DFT results

When trigonal Nb5V3C3N5 [P3m1] is calculated with DFT (LDA), the near-Fermi-level density of states (DOS, window half-width ≈ 0.4 eV) is 0.524 states/eV per atom. We ran r²SCAN-L on a neutral Ru-on-P antisite defect in tetragonal SrRu2P2 [I4/mmm] (25-atom supercell, referenced to the pure elements) (remark: doubtful: it includes the strain energy of another functional's geometry) and found that its formation energy E_f is 3.9 eV. We ran DFT (r2SCAN) on the (11-20) facet of hexagonal Sc2SnN [P63/mmc] (8.2 Å slab) and found that its surface energy σ is 1.5 J/m2. When an I-for-Te substitution in tetragonal BeTe [P42/mnm] (1 out of 16) is calculated with hybrid DFT (HSE06), the computed largest gap near EF is 2.592 eV and the computed HOMO-LUMO gap is 0.000 eV. Experiment gives undoped BeTe (F-43m) a band gap of 2.8 eV (indirect). We ran GAM on the (11-20) facet of rhombohedral Ca4Ag2ZnGa [R-3m] (12.8 Å slab) and found that its near-Fermi-level density of states (DOS, window half-width ≈ 0.2 eV) is 0.733 states/eV per atom. When a neutral missing Mn atom in tetragonal Cu2MnSiS4 [I-42m] (32-atom supercell, referenced to the pure elements) is calculated with DFT (r2SCAN), the formation energy E_f is 2.6 eV. We ran hybrid DFT (HSE06) on a neutral Co-on-Ni antisite defect in orthorhombic CuCoNiS4 [Imma] (28-site supercell) and found that its near-Fermi-level density of states (DOS, window half-width ≈ 0.4 eV) is 0.163 states/eV per atom. We ran PET-OMat-S (machine-learned potential) on a Sb-for-Sn substitution (site 3 of 3) in trigonal Au5InSn6 [P-3m1] (1 out of 18) and found that its ΔE_sub is 0.2 eV. We ran DFT (r2SCAN) on a Bi-for-Fe substitution in B2 CoFe (1 out of 16) and found that its near-Fermi-level density of states (DOS, window half-width ≈ 0.4 eV) is 0.448 states/eV per atom, its spin polarization ratio near the Fermi energy is -40.48 %, its total spin moment per cell is 74.31 μB and its maximum local spin moment is 3.143 μB. We ran r²SCAN+SOC on the (11-20) facet of trigonal Na2CdSTe [P3m1] (6.8 Å slab) (remark: doubtful: it includes the strain energy of another functional's geometry) and found that its surface energy σ is 0.4 J/m2. We ran HSE12s on a neutral missing Ga atom in hexagonal BaZnGa [P63/mmc] (24-site supercell) and found that its near-Fermi-level density of states (DOS, window half-width ≈ 0.4 eV) is 0.675 states/eV per atom. We ran DFT (r2SCAN) on a Mn-for-Co substitution in hexagonal WMoIr3Co3 [P-6m2] (1 out of 9) and found that its near-Fermi-level density of states (DOS, window half-width ≈ 0.4 eV) is 0.591 states/eV per atom, its spin polarization ratio near the Fermi energy is -6.41 %, its total spin moment per cell is 12.94 μB and its maximum local spin moment is 3.426 μB. When monoclinic Cs6Ag3AuI2 [C2] is calculated with DFT (r2SCAN) (remark: doubtful), the electron effective mass m* is 0.76 m_e. When orthorhombic Zr6Mo3W [Amm2] is calculated with hybrid DFT (HSE06) (remark: doubtful: it includes the strain energy of another functional's geometry), the formation energy per atom is 0.2 eV/atom. We ran vdW-DF2 on SmB2C2 [P4/mbm] (remark: doubtful: it includes the strain energy of another functional's geometry) and found that its formation energy per atom is -0.5 eV/atom. When a Sb-for-P substitution (next to 1 Nb and 5 Ta) in monoclinic TaNbP2 [Pc] (1 out of 16) is calculated with DFT (r2SCAN), the ΔE_sub is 2.9 eV. We ran DFT (r2SCAN) on the (11-20) facet of trigonal BaSbAsO6 [P312] (7.7 Å slab) and found that its VBM depth below vacuum is 7.2 eV. We ran r²SCAN+D3(BJ)-ATM on a Cd-for-Ga substitution (site 3 of 3) in monoclinic ScCu4Ga3O8 [P2/m] (1 out of 6) and found that its total spin moment per cell is 1 μB and its maximum local spin moment is 0.123 μB. We ran DFT (r2SCAN) on the (001) facet of tetragonal Ti8Nb [I4/mmm] (4.0 Å slab) and found that its near-Fermi-level density of states (DOS, window half-width ≈ 0.2 eV) is 1.090 states/eV per atom. We ran HSEsol on a Fe-for-Si substitution in FeSi-type RuSi (1 out of 16) and found that its computed largest gap near EF is 0.396 eV, its computed HOMO-LUMO gap is 0.000 eV, its total spin moment per cell is 4 μB and its maximum local spin moment is 3.585 μB. In experiments on undoped RuSi (P213), the band gap is 0.26 eV (electrical transport). When the (100) facet of monoclinic Co4Ni [C2/m] (3.5 Å slab) is calculated with DFT-PBEsol, the mean nearest-neighbour distance is 2.340 Å, the extent of the slab's atomic coordinates along the surface normal is 2.603 Å and the shortest nearest-neighbor distance is 2.325 Å. When hexagonal Y2Pt3Cu [P63/mmc] is calculated with HISS, the computed Eg is 0.0 eV. When orthorhombic MgZnSnO4 [Imma] is calculated with AM05, the computed Eg is 1.6 eV. When rhombohedral RbBrF6 [R-3m] is calculated with hybrid DFT (HSE06), the computed Eg is 5.4 eV. We ran AM05 on an Y-for-Ca substitution in tetragonal Sr4CaO5 [I4/m] (1 out of 4) and found that its computed largest gap near EF is 3.275 eV and its computed HOMO-LUMO gap is 0.000 eV. We ran hybrid DFT (HSE06) on the (100) facet of tetragonal RaPo3 [P4/mbm] (16.5 Å slab) and found that its surface energy σ is 0.2 J/m2. We ran hybrid DFT (HSE06) on the (100) surface of IrAl3 [P42/mnm] (13.1 Å film) (remark: doubtful: it includes the strain energy of another functional's geometry) and found that its surface energy σ is 2.1 J/m2. We ran DFT (r2SCAN) on an As-for-N substitution (next to 2 Sc and 3 Y) in orthorhombic YSc2N3 [Cmcm] (1 out of 18) and found that its ΔE_sub is 3.4 eV. We ran DFT-PBEsol on the (11-20) facet of trigonal BeZnTe2 [P3m1] (8.2 Å slab) and found that its computed Eg is 2.1 eV. When a neutral missing Ti atom in orthorhombic Pb3Ti2SnO9 [Pmm2] (30-site supercell) is calculated with DFT (r2SCAN), the average outward relaxation of the first-neighbor shell around the defect is 0.239 Å and the maximum change in position of a host atom is 1.244 Å. We ran r²SCAN+SOC on the (010) facet of orthorhombic WSi2C3 [Imm2] (14.3 Å slab) (remark: doubtful: it includes the strain energy of another functional's geometry) and found that its surface energy σ is 1.4 J/m2. When monoclinic Sc2Ni2GaSi [C2/m] is calculated with MS-B86bl (remark: doubtful: it includes the strain energy of another functional's geometry), the mixing enthalpy with respect to Imma ScNiGa and Imma ScNiSi is 9.907 meV atom⁻¹.